Calculated properties

In the lab, SnO2 (Pbcn) shows a band gap of 3.74 eV (film, optical transmission). With vdW-DF, we obtain for α-PbO2-type tin dioxide a calculated electronic band gap of 0.4 eV.